DFT results

Compound, Space group, Case, experiment, Method, Total magnetic moment per atom [μ_B/atom]
LuFe2O4, "R-3m, No. 166", ↑↓↑↓ spin stacking of (10-10) planes, "LuFe2O4 (charge-ordered layered rhombohedral-derived, R-3m): saturation moment per atom 0.4143 μB (magnetisation)", PBEsol, 0.00